DFT results

r²SCAN run on KFe2Al3Si2O10(OH)2 (P1) finished: largest atomic moment = 3.42 μB, magnetisation = 0.00 T, lead of parallel spins over the best other order = -5 meV per magnetic atom
r²SCAN run on FeCo2Al8 (Immm) finished: largest atomic moment = 1.73 μB, magnetisation = 0.00 T, size of the spin polarisation at Fermi level = 0.00 %, lead of parallel spins over the best other order = -69 meV per magnetic atom
r²SCAN run on L21 Co2TiGe finished: largest atomic moment = 1.20 μB, magnetisation = 0.48 T, size of the spin polarisation at Fermi level = 100 %, lead of parallel spins over the best other order = 140 meV per magnetic atom; vs experiment: saturation moment per atom 0.485 μB (L2_1 Heusler, 5 K, SQUID magnetometry)
r²SCAN run on FeCrO3 (R3c) finished: largest atomic moment = 3.73 μB, magnetisation = 0.00 T, lead of parallel spins over the best other order = -213 meV per magnetic atom
r²SCAN run on BiRu2O6 (P-31m) finished: largest atomic moment = 1.29 μB, magnetisation = 0.00 T, lead of parallel spins over the best other order = -39 meV per magnetic atom
r²SCAN run on Ba2CoNi4Si4 (C2/m) (remark: the magnetic order is undecided) finished: largest atomic moment = 0.67 μB, magnetisation = 0.03 T, size of the spin polarisation at Fermi level = 13 %, lead of parallel spins over the best other order = 0.0 meV per magnetic atom
r²SCAN run on LiBa2Fe2N3 (C2/c) finished: largest atomic moment = 2.48 μB, magnetisation = 0.00 T, lead of parallel spins over the best other order = -432 meV per magnetic atom
r²SCAN run on MnPdGe (P-62m) finished: largest atomic moment = 3.92 μB, magnetisation = 0.92 T, size of the spin polarisation at Fermi level = 0.00 %, lead of parallel spins over the best other order = 9 meV per magnetic atom; vs experiment: saturation moment per atom 1.167 μB (powder, 6 K, saturation magnetization)
r²SCAN run on Ti6SiN4 (P6_3/mmc) (remark: the magnetic order is undecided) finished: largest atomic moment = 0.25 μB, magnetisation = 0.09 T, size of the spin polarisation at Fermi level = 6 %, lead of parallel spins over the best other order = 1 meV per magnetic atom
r²SCAN run on full-Heusler Co2MnGe finished: largest atomic moment = 3.17 μB, magnetisation = 1.27 T, size of the spin polarisation at Fermi level = 80 %, lead of parallel spins over the best other order = 149 meV per magnetic atom; vs experiment: ordered moment 3.25 μB (for Mn, XMCD), saturation magnetisation 1.307 T (bulk)
r²SCAN run on Fe7Ni5 (P4/mmm) finished: largest atomic moment = 2.95 μB, magnetisation = 1.98 T, size of the spin polarisation at Fermi level = 58 %, lead of parallel spins over the best other order = 19 meV per magnetic atom
r2SCAN+U run on quadruple perovskite SrCu3Sn4O12 finished: largest atomic moment = 0.70 μB, magnetisation = 0.153 T, lead of parallel spins over the best other order = 1 meV per magnetic atom